BN (F-43m) by an independent-particle absorption spectrum (r2SCAN, shifted to HSE06's gap) => calculated height of the onset of absorption above the band gap 4.84 eV, birefringence at 589 nm 0.000, refractive index at 589 nm 2.06; vs lab value: refractive index = 2.117 (zincblende, nominally at 540-590 nm); BN (hexagonal layered (hBN), P63/mmc): size of the birefringence = 0.9 (single crystal, at 250 nm, optically negative, imaging spectroscopic ellipsometry)
Ga4Se5Zn (P3m1) by an independent-particle absorption spectrum (r2SCAN, shifted to HSE06's gap) => calculated height of the onset of absorption above the band gap 0.21 eV, birefringence at 589 nm 0.011, refractive index at 589 nm 2.92
GdAu3O6 (P-3m1), gap: HSE06, wavelength: 589, thickness: 500 by an independent-particle absorption spectrum (r2SCAN, shifted to HSE06's gap) => calculated height of the onset of absorption above the band gap 0.44 eV, refractive index at 589 nm 2.44, birefringence at 589 nm 0.389
La2O11Ti4 (P2_1), gap: HSE06, wavelength: 589, thickness: 500 by an independent-particle absorption spectrum (r2SCAN, shifted to HSE06's gap) => calculated height of the onset of absorption above the band gap 0.06 eV, refractive index at 589 nm 2.43, birefringence at 589 nm 0.148
AuKNaSb (Pmmn) by an independent-particle absorption spectrum (r2SCAN+rVV10, shifted to HSE06's gap) => calculated height of the onset of absorption above the band gap 0.36 eV, birefringence at 589 nm 2.204, refractive index at 589 nm 4.13
Tl12GeO4(TeO3)4 (I-43m) by an independent-particle absorption spectrum (r2SCAN, shifted to HSE06's gap) => calculated height of the onset of absorption above the band gap 0.03 eV, birefringence at 589 nm 0.000, refractive index at 589 nm 2.36
wurtzite SZn, gap: G0W0, wavelength: 193, thickness: 500 by an independent-particle absorption spectrum (r2SCAN, shifted to G0W0's gap) => calculated height of the onset of absorption above the band gap 0.03 eV, refractive index at 193 nm 3.23, birefringence at 193 nm 0.024; vs lab value: SZn (phase not stated): refractive index = 2.37 (bulk value); SZn (wurtzite, P63mc): size of the birefringence = 0.02
Cu2FeO4Rh (P2/m), gap: HSE06, wavelength: 193, thickness: 500 by an independent-particle absorption spectrum (r2SCAN+U, shifted to HSE06's gap) => calculated height of the onset of absorption above the band gap 0.22 eV, refractive index at 193 nm 1.71, birefringence at 193 nm 0.088
Lu2O5Zr (Cmc2_1), gap: HSE06, wavelength: 589, thickness: 500 by an independent-particle absorption spectrum (r2SCAN, shifted to HSE06's gap) => calculated height of the onset of absorption above the band gap 0.27 eV, refractive index at 589 nm 1.91, birefringence at 589 nm 0.046
Ti3O3N2 (Cmcm) by an independent-particle absorption spectrum (r2SCAN, shifted to G0W0's gap) => calculated height of the onset of absorption above the band gap 0.14 eV, birefringence at 589 nm 0.387, refractive index at 589 nm 2.77
W15Te6Se10S14 (P-6) by an independent-particle absorption spectrum (r2SCAN, shifted to HSE06's gap) => calculated height of the onset of absorption above the band gap 0.20 eV, birefringence at 589 nm 0.893, refractive index at 589 nm 4.11
Ga6S4Se4Te (Pmmn) by an independent-particle absorption spectrum (r2SCAN, shifted to HSE06's gap) => calculated height of the onset of absorption above the band gap 0.44 eV, birefringence at 589 nm 0.234, refractive index at 589 nm 2.61
PtS8W2Zn (P4_2/mcm) by an independent-particle absorption spectrum (r2SCAN, shifted to HSE06's gap) => calculated height of the onset of absorption above the band gap 0.72 eV, birefringence at 589 nm 0.478, refractive index at 589 nm 2.73
CaDy16HfS19Se8 (Cm), gap: G0W0, wavelength: 589, thickness: 500 by an independent-particle absorption spectrum (r2SCAN, shifted to G0W0's gap) (remark: 4f levels left out) => calculated height of the onset of absorption above the band gap 0.93 eV, refractive index at 589 nm 2.45, birefringence at 589 nm 0.177
MgZnIn4Ge2N8 (Pm), gap: own, wavelength: 589, thickness: 500 by DFT-r2SCAN => calculated height of the onset of absorption above the band gap 0.04 eV, calculated Kane energy of the transition across the least direct gap 5.56 eV, refractive index at 589 nm 2.63, birefringence at 589 nm 0.065
In4Li2S2Se4Zn (P-3m1) by an independent-particle absorption spectrum (r2SCAN, shifted to HSE06's gap) => calculated height of the onset of absorption above the band gap 0.04 eV, birefringence at 589 nm 0.141, refractive index at 589 nm 2.81
Ga2InN3 (Cc), gap: own, wavelength: 1550, thickness: 500 by DFT-r2SCAN => calculated height of the onset of absorption above the band gap 0.03 eV, calculated Kane energy of the transition across the least direct gap 6.28 eV, refractive index at 1550 nm 2.41, birefringence at 1550 nm 0.017
O3TiV (R-3) by r2SCAN+U => calculated height of the onset of absorption above the band gap 0.20 eV, birefringence at 589 nm 1.291, refractive index at 589 nm 1.84
MgO4W (C2/m), gap: own, wavelength: 589, thickness: 500 by DFT-r2SCAN => calculated height of the onset of absorption above the band gap 0.52 eV, calculated Kane energy of the transition across the least direct gap 0.00 eV, refractive index at 589 nm 2.08, birefringence at 589 nm 0.098; vs lab value: MgO4W (P2/c): refractive index = 2.0478 (at 633 nm, middle principal value, prism coupler)
GeSnTe5Zn3 (R3m) by an independent-particle absorption spectrum (r2SCAN, shifted to HSE06's gap) => calculated height of the onset of absorption above the band gap 0.14 eV, birefringence at 589 nm 0.905, refractive index at 589 nm 5.07
Fe5Mn3O12 (R-3), gap: own, wavelength: 589, thickness: 500 by r2SCAN+U => calculated height of the onset of absorption above the band gap 0.06 eV, calculated Kane energy of the transition across the least direct gap 0.00 eV, refractive index at 589 nm 2.84, birefringence at 589 nm 0.245
IrTa3O9 (P6322), gap: HSE06, wavelength: 589, thickness: 500 by an independent-particle absorption spectrum (r2SCAN, shifted to HSE06's gap) => calculated height of the onset of absorption above the band gap 0.00 eV, refractive index at 589 nm 2.49, birefringence at 589 nm 0.124
As9Cl26Sb (P1), gap: HSE06, wavelength: 589, thickness: 500 by an independent-particle absorption spectrum (r2SCAN, shifted to HSE06's gap) => calculated height of the onset of absorption above the band gap 0.00 eV, refractive index at 589 nm 2.18, birefringence at 589 nm 0.619
NaNbO3 (R-3), gap: HSE06, wavelength: 589, thickness: 500 by an independent-particle absorption spectrum (r2SCAN, shifted to HSE06's gap) => calculated height of the onset of absorption above the band gap 0.03 eV, refractive index at 589 nm 2.00, birefringence at 589 nm 0.184